Calculated properties

As measured, FeAl (Pm-3m) has a formation enthalpy of -50 kJ/mol (B2). With DFT-LDA, we obtain for B2 FeAl an E<sub>form</sub> of -0.34 eV/atom.

Experiment gives BaS (Fm-3m) a volume of 32.58 Å³/atom (diffraction). Calculations on NaCl-type BaS with r2SCAN+rVV10 yield an atomic volume of 32.6 Å³/atom.

With HSEsol, we obtain for Nb2AlC MAX phase (P63/mmc) (remark: without LO-TO splitting) a maximum zone-center phonon frequency (no LO-TO splitting) of 678 cm-1.

With r2SCAN+rVV10, we obtain for Ba2YCu3O7 (Pmmm) an elastic constant C<sub>33</sub> of 180 GPa, an elastic constant C<sub>44</sub> of 60.5 GPa and an elastic constant C<sub>66</sub> of 100 GPa.